Computed values

When MgGa₂SiN₄ (Pmn2₁, no. 31) is calculated with HSE06, the theoretical least direct gap is 4.54 eV, the density is 4.69 g/cm³ and the energy above competing phases is 5 meV/atom. When CsErCdTe₃ (Cmcm, no. 63) is calculated with HSE06+D3 (remark: 4f levels left out), the theoretical least direct gap is 2.18 eV and the theoretical band gap with spin-orbit coupling is 1.81 eV. When RbAuI₃ (C2/m, no. 12) is calculated with HSE06, the theoretical least direct gap is 0.93 eV and the theoretical band gap with spin-orbit coupling is 0.78 eV. As measured, it has a band gap of 1.11 eV (distorted double perovskite, monoclinic, powder absorption spectroscopy). When ZnBeSi2N4 (P21) is calculated with HSE06, the theoretical least direct gap is 6.04 eV, the density is 4.16 g/cm³ and the energy above competing phases is 43 meV/atom. When ordered Mg₀.₂₅Cd₀.₅Zn₀.₂₅Se (I4̄, no. 82) is calculated with HSE06, the theoretical least direct gap is 2.16 eV, the theoretical band gap with spin-orbit coupling is 2.03 eV, the density is 4.89 g/cm³ and the energy above competing phases is 7 meV/atom. We ran HSE06+D3 on CaBi2Te4 (R-3m) and found that its theoretical least direct gap is 1.09 eV, its theoretical band gap with spin-orbit coupling is 0.12 eV, its density is 7.14 g/cm³ and its energy above competing phases is 28 meV/atom. We ran HSE06 on Cu₂CdSn₃S₈ (R3̄m, no. 166) and found that its theoretical least direct gap is 1.69 eV and its theoretical band gap with spin-orbit coupling is 1.50 eV. When Ra₇Co₆O₁₉ (C2/m, no. 12) is calculated with HSE06, the theoretical least direct gap is 1.97 eV. We ran r2SCANh on BeCdGe₂P₄ (I4̄, no. 82) and found that its theoretical least direct gap is 2.07 eV, its theoretical band gap with spin-orbit coupling is 1.74 eV, its density is 4.10 g/cm³ and its energy above competing phases is 45 meV/atom. We ran HSE06 on Sn(PO₄)F (C2/c, no. 15) and found that its theoretical least direct gap is 5.05 eV and its theoretical band gap with spin-orbit coupling is 5.06 eV. When Sn₂NbSb(PO₄)₆ (R3, no. 146) is calculated with r2SCANh, the theoretical least direct gap is 4.74 eV, the theoretical band gap with spin-orbit coupling is 4.68 eV, the density is 3.66 g/cm³ and the energy above competing phases is -3 meV/atom. When Tl2CdGeTe4 (I-42m) is calculated with HSE06, the theoretical least direct gap is 0.76 eV.